Computed values

Crystal  Space group  Case  observed  Theory  Remark  Result
TiCu6Al  Pmm2  neutral Al-on-Ti antisite, 32-atom cell  -  DFT (r2SCAN)  -  DOS near EF (about ±0.4 eV) 0.394 states/eV per atom
rhombohedral GST124  R3m, rhombohedral  2D sheet, 1L nanosheet  -  rev-vdW-DF2  -  enthalpy of formation -0.06 eV atom⁻¹
tetragonal Pd₅AlI₂  I4/mmm, tetragonal  -  -  PBE+D3(BJ)  -  enthalpy of formation -0.50 eV atom⁻¹
orthorhombic cadmium stannate  -  -  a = 5.546, b = 9.888, c = 3.193 Å (diffraction, on the paper's own axes)  DFT (PBE)  -  a-axis length 5.645 Å; length of lattice vector b 10.11 Å; c 3.241 Å
CeAgZnAs2  P3m1  neutral Ce vacancy, 30-atom cell  -  DFT (PBE)  -  average outward displacement of the defect's nearest neighbors -0.020 Å; maximum host-atom displacement Δr_max 0.122 Å
trigonal Ga₃PSb₂  P3m1, trigonal  neutral phosphorus vacancy, 24-atom cell, chemical potentials of the pure elements  -  PET-MAD-S 1.6 (machine-learned potential)  -  energy of formation 2.63 eV
monoclinic ordered In₀.₄Ga₀.₆As  C2, monoclinic  (100) face, 4.6 Å thin film  -  DFT (PBEsol)  -  E_vac − EF 4.88 eV
cubic Mg₂CdPr  Fm3̄m, cubic  -  -  DFT (PBE)  -  average volume per atom 24.6 Å³ per atom
alpha-cadmium indium selenide  -  -  -  DFT (r2SCAN)  -  average volume per atom 29.2 Å³ per atom
rhombohedral ordered Hf₀.₇₅Zr₀.₂₅Mo₂  R3m, rhombohedral  neutral hafnium vacancy (next to 3 Hf, 12 Mo and 1 Zr), 36-atom cell, chemical potentials of the pure elements  -  DFT (PBEsol)  -  energy of formation 5.77 eV
orthorhombic Ti₄CN  Cmmm, orthorhombic  neutral nitrogen vacancy, 24-atom cell, chemical potentials of the pure elements  -  DFT (r2SCAN)  doubtful: it includes the strain energy of another functional's geometry  energy of formation 4.91 eV
hexagonal TiNiGa  P6̄2m, hexagonal  (101̄0) face, 5.8 Å thin film  -  PET-OMat-S (machine-learned potential)  -  surface energy γ 2.09 J/m²
hexagonal CoFe  P6̄m2, hexagonal  (112̄0) face, 5.0 Å thin film  -  DFT (PBE)  -  E_vac − EF 4.19 eV
rhombohedral Hf₂ZrS₆  R3̄, rhombohedral  2D sheet, 2 layers thick  -  HSE06@PBE  -  IP 6.89 eV
orthorhombic TiNiSi  Pnma, orthorhombic  (010) face, 3.6 Å thin film  -  DFT (LDA)  -  E_vac − EF 4.62 eV
NaLiH4O2Cl2  Cmcm  -  -  DFT (PBE)  -  Debye characteristic temperature from elastic data 361.9 K